formula  space group  case  method  remark  volume [Å3/atom]  experiment
Ba2SrIn2As4  C2/m  +1.6% biaxial strain in the (001) plane  r2SCAN  -  31.1  -
trigonal S (sulfur)  P3221, #154  -  LDA  doubtful: it relaxed to a cell whose proportions differ from the given one's by over 8%  21.3  S (Fddd): volume 25.76 Å³/atom (298 K, diffraction)
YInCl6  C2/c  -  r²SCAN+D3(BJ)  -  28.1  -
trigonal RbLiIrCl6  P312, #149  -  PBEsol  -  27.6  -
δ-AuSn  -  -  PBEsol  -  22.6  volume 22.35 Å³/atom (diffraction)
rhombohedral SrOsF6  R-3m, #166  -  PBEsol  -  13.3  -
tetragonal MgTiN2  I41/amd, #141  -  TM  -  9.7  -
CdHgZn4O6  P3m1  -  r2SCAN  -  13.4  -
Pd2AuAgSn4  P-3m1  +0.5% uniaxial strain along [0001]  r2SCAN  -  21.5  -
orthorhombic Pb4SSe2Te  Cccm, #66  -  PET-MAD-S 1.6 (machine-learned potential)  -  30.3  -
n = 2 Ruddlesden–Popper Sr3Ti2O7  -  -  PET-OMat-S+D3(BJ) (machine-learned potential)  -  13.0  volume 12.92 Å³/atom (diffraction)
monoclinic Ba2Ag2Zn4GaPb  C2, #5  uniaxial strain ε = -2.4% along [010]  PBEsol  -  22.9  -